Computed values

chalcopyrite MgSnAs2 by DFT-HSE06 -> lattice thermal conductivity κ_a at 300 K (Boltzmann transport, HSE06 hybrid functional) 13.68 W m-1 K-1, lattice contribution to the thermal conductivity along b at 300 K (Boltzmann transport, HSE06 hybrid functional) 13.68 W m-1 K-1, c-axis lattice thermal conductivity at 300 K from the Boltzmann transport equation with HSE06 14.56 W m-1 K-1, Λ at κ_cum/κ_L = 0.5 (HSE06 phonon BTE, 300 K) 305.2 nm, direction-averaged LTC in the isotopically pure limit at 300 K (phonon BTE at the HSE06 level) 14.24 W m-1 K-1, Γ_4ph/Γ_total of heat-carrying modes (300 K, BTE, HSE06) 9.8 %
SiSe in Pnma, #62 by r²SCAN+D4 -> sliding barrier ΔE_slide 8.71 meV/Å^2, interlayer sliding barrier (at the harder gap if there are two) 8.71 meV/Å^2
Sr2GeO4 in Fd-3m, #227 by DFT-HSE06 -> ΔH_f -2.33 eV per atom
Mn3As in Cmcm, #63 by r²SCAN, for the best-conducting or the mean polarisation (remark: above a zero of ε1 at 0.73 eV that is too damped to count) -> energy ħω_pl of the lowest plasma resonance (highest-conductivity or mean polarisation) 16.61 eV
MnAlSnO5 in Pnnm by PBEsol+DMFT at 600 K with no U on the anions, paramagnetic, at long wavelengths -> DMFT refractive index n in the long-wavelength limit 1.94
zinc blende CdSe in F-43m, #216 by DFT-r2SCAN -> r2SCAN high-frequency relative permittivity 6.53 [experimental value: CdSe (P63mc): electronic permittivity 6]
Y4Ga2O in I4/mmm, #139, (001) face by DFT-r2SCAN -> work function φ 2.95 eV
2H-MoSe2 in P6_3/mmc, #194 by Boltzmann equation in r²SCAN+rVV10 -> fractional contribution of intermode tunnelling to κ_ph at T = 300 K from the phonon Boltzmann equation in r2SCAN 0.07 %, lattice thermal conductivity anisotropy ratio κ_max/κ_min at 300 K (BTE, r2SCAN) 15.74, lattice thermal conductivity along the least conductive direction at 300 K (BTE, r2SCAN) 3.13 W m-1 K-1, average frequency-normalised phonon linewidth at 300 K (Boltzmann transport, r2SCAN) 0.30 %, direction-averaged lattice thermal conductivity κ_L at 300 K from dispersion-corrected r2SCAN 33.9 W m-1 K-1 [experimental value: thermal conductivity 2.5 W/(m K) (along c, 295 K, time-domain thermoreflectance)]
Ca2IrB in R3m, #160 by optB86b-vdW -> net magnetization 0.00 Bohr magnetons per atom
Tl4SiS4 in Cc by HSEsol -> calculated bandgap energy 2.41 eV [experimental value: Tl4SiS4 (phase not stated): band gap 2.2 eV]
LaPt3Si in P4mm by DFT-r2SCAN -> r2SCAN logarithmically averaged phonon energy ħω_log 11.6 meV, intrinsic London penetration depth calculated with r²SCAN 56 nm, r2SCAN superconducting coherence length in the clean limit 259 nm, relative spread of the superconducting gap Δ_k across the Fermi surface in r2SCAN 40 %, λ⟨ω²⟩ (r2SCAN) 171 meV²
PaPb3 in Pm-3m, #221, (221) face by DFT-r2SCAN -> work function φ 3.81 eV
calcite-type FeBO3 by Meep, on r²SCAN+U with the gap of HSE06 -> wire-grid polarisation extinction ratio for 248 nm light 22.1 dB, TM transmittance of the wire-grid polarizer at 248 nm 50 %
GaAlN2 in Pna2_1, #33 by r²SCAN+rVV10 with independent particles and HSE06's gap, where absorption reaches 1 per μm -> absorption onset (α = 1 μm⁻¹) 4.48 eV
Ba5GeBr5 in C2/m, #12 by DFT-r2SCAN -> shear modulus 10 GPa, Young's modulus E 27 GPa
MgGeP2 in I-42d, #122 by DFT-r2SCAN -> incompressibility 71 GPa
Hg2SiSe4 in I-42m, #121 by r²SCAN+rVV10 -> lattice thermal conductivity κ_a at 300 K from r2SCAN BTE calculations 0.74 W m-1 K-1, lattice thermal conductivity along the b axis at 300 K (BTE, r2SCAN) 0.74 W m-1 K-1, lattice thermal conductivity along the c axis at 300 K (BTE, r2SCAN) 0.79 W m-1 K-1, mean free path above which phonons carry half of the heat at 300 K (Boltzmann transport, r²SCAN) 47.4 nm, directionally averaged lattice thermal conductivity κ_l at 300 K for a monoisotopic composition (Peierls–Boltzmann equation, r2SCAN) 0.76 W m-1 K-1, four-phonon (4ph) share of scattering among the phonons responsible for heat transport at 300 K from the Peierls–Boltzmann equation in r2SCAN 26.5 %
BaYbCo4O7 in Cc by r²SCAN+U+rVV10 -> D_calc 6.33 g cm⁻³, ΔE vs. competing phases 19 meV per atom
NbRuSb half-Heusler by DFT-r2SCAN -> net magnetization 0.00 Bohr magnetons per atom
NaMg4P3 in R-3m, #166 by r²SCAN+rVV10 -> D_calc 2.09 g cm⁻³, ΔE vs. competing phases 33 meV per atom, energy of cohesion 3.14 eV per atom
chalcopyrite CdSnP2 in I-42d, temperature: 300 by Boltzmann equation in r²SCAN+rVV10 -> r2SCAN BTE lattice thermal conductivity at 300 K, averaged over x, y and z 16.77 W m-1 K-1, lattice thermal conductivity along the least conductive direction at 300 K (BTE, r2SCAN) 16.71 W m-1 K-1, lattice thermal conductivity anisotropy ratio κ_max/κ_min at 300 K (BTE, r2SCAN) 1.01, mode-averaged phonon linewidth normalized by frequency at 300 K in r2SCAN with van der Waals corrections 0.5 %, fractional contribution of intermode tunnelling to κ_ph at T = 300 K from the phonon Boltzmann equation in r2SCAN 0.60 % [experimental value: thermal conductivity 14 W/(m K) (chalcopyrite, 300 K)]
orthorhombic ZnSnN2 in Pna2_1, #33 by perturbation theory (r²SCAN) -> high-frequency dielectric constant ε_∞ used in the AMSET calculation 7.6
CaDyScSe4 in Pnma, #62 by r²SCAN, at 300 K with vibrations -> r2SCAN volume at 300 K including vibrational effects 25.68 Å³/atom
Nd2Cu2Hg in P4/mbm, #127 by rev-vdW-DF2 (remark: 4f moments left out) -> net magnetization 0.00 Bohr magnetons per atom